According to PBEsol, Sr2HfPtO6 (Fm-3m) has a V/N of 12.9 Å3/atom.

At the PET-OMat-S (machine-learned potential) level, CrFe5Ga2 (I4/mmm) (remark: without LO-TO splitting) shows a highest phonon wavenumber at q = 0 (without LO–TO splitting) of 298 cm⁻¹.

At the LDA level, Be2Si2P3Sb (C2) shows an electron effective mass of 0.26 m₀.

According to PBEsol, InGaB2P4 (P1) has a V/N of 16.5 Å3/atom.

At the LDA level, MgZrCoIn (F-43m) (remark: without LO-TO splitting) shows a highest phonon wavenumber at q = 0 (without LO–TO splitting) of 323 cm⁻¹.

At the SCAN level, Al2TeO6 (P-31m) shows a directional harmonic mean hole mass ⟨1/mh*⟩⁻¹ of 0.961 m₀.

According to r2SCAN, KNaCu2TeSe (P-3m1) has a V/N of 24.0 Å3/atom.

At the r2SCAN level, GaAlAsSb (Pmc21) shows a S-wave velocity of the polycrystalline material of 2.846 km s⁻¹ and an elastic Debye temperature θD of 317.7 K.

According to MACE-MPA-0 (machine-learned potential), FePt2Zn (P4/mmm) (remark: without LO-TO splitting) has a highest phonon wavenumber at q = 0 (without LO–TO splitting) of 236 cm⁻¹.

According to PBEsol+SOC, PdPtNi6 (P-6m2) (spin-paired calculation) has a computed band gap of 0.00 eV.

According to r2SCANh, Mg2Ge2SbPAs2 (P1) has a computed band gap of 1.52 eV.

At the r2SCAN+rVV10 level, CsFeSb (P4/nmm) (remark: doubtful: it includes the strain energy of another functional's geometry) shows a heat of formation of -0.10 eV per atom.

According to PBEsol, MnCo3Al2 (P-3m1) (uniaxial [0001] strain of +3%, laterally clamped) (remark: doubtful) has a strain-induced change in total energy of 11.79 meV atom⁻¹.

According to SCAN+rVV10, KCuMnCl6 (P312) has a magnetic moment per atom of 0.58 μ_B/atom.

At the r2SCAN level, Mn5GaAl4 (P4/mmm) (remark: doubtful: the cell is unstable against strain in DFT) shows a single-crystal elastic constant C44 of 109.3 GPa and a ν (Hill average) of 0.304.

At the PBEsol level, TiSiO4 (F-43m) shows an electron effective mass of 3.58 m₀.

According to PBEsol, VPbO2 (R-3m) (uudd state) (remark: doubtful) has an E − E(FM start) of 71.73 meV per V atom.

According to PBEsol, Ba2Mg4CoPt (Pm) has an average DOS within approximately ±0.4 eV of the Fermi level of 0.761 states/eV per atom, a spin polarization around the Fermi energy of -8.85 %, a maximum atom-resolved spin moment of 0.448 μ_B and a ΔE relative to the Amm2 ordered structure (67% unlike pairs) of -0.878 meV atom⁻¹.

At the r2SCAN level, Sc6SnTe4S (C2/m) shows a V/N of 24.2 Å3/atom.

At the LMBJ level, BaAlBO3F2 (P63/m) (at a pressure of 12 GPa) shows a computed minimum direct energy gap of 9.173 eV. Experiment gives BaAlBO3F2 (P-62c) at ambient pressure an optical gap of 7.52 eV (UV absorption edge).

According to PBEsol, La3Au2Si4 (C2/m) has a lowest zone-center optical phonon frequency (negative if imaginary) of 59.29 cm⁻¹.

At the PBEsol level, Mn3P (I-4) (uniaxial [001] strain of +1.6%, laterally clamped) (remark: doubtful) shows a magnetic moment per atom of 0.19 μ_B/atom.

At the PBEsol level, PuNi5 (P6/mmm) ((0001) biaxial strain, ε = +1%) (remark: doubtful) shows an average DOS within approximately ±0.2 eV of the Fermi level of 2.221 states/eV per atom, a spin polarization around the Fermi energy of 81.50 %, a maximum atom-resolved spin moment of 4.508 μ_B and a strain-induced change in total energy of 2.639 meV atom⁻¹.

According to r2SCAN, Ca2Sc3O6 (C2/m) has an elastic Debye temperature θD of 686.5 K.